First-principles data

maslovite (BiPtTe) by r²SCAN => volume 25.3 Å3/atom
K2RuSbO6 (P23) by r²SCAN => volume 14.6 Å3/atom
Lu2NBr2 (No. 164) by r²SCAN+rVV10 => volume 20.7 Å3/atom
ruthenium vanadium oxide (RuVO5) (No. 9) by r²SCAN+U => volume 10.4 Å3/atom
rubidium titanium bromide (Rb2TiBr6) (No. 225) by GGA-PBE => volume 34.9 Å3/atom
rhombohedral Th2Co7 by r²SCAN => volume 14.7 Å3/atom; vs measured: Th2Co7 (P63/mmc): volume = 14.98 Å³/atom (diffraction)
La2NI (No. 194) by r²SCAN+rVV10 => volume 25.1 Å3/atom
zirconium niobium hydride (ZrNb2H4) (No. 227) by r²SCAN => volume 10.2 Å3/atom
HfVCo intermetallic (No. 63) by r²SCAN => volume 14.6 Å3/atom
orthorhombic NaBF4 by PBE0 => volume 12.3 Å3/atom; vs measured: volume = 12.11 Å³/atom (diffraction)
calcium manganese oxide (CaMnO3) (No. 62) by GGA-PBE => volume 10.5 Å3/atom
Rb2TlScI6 (Fm-3m) by HSEsol => volume 45.8 Å3/atom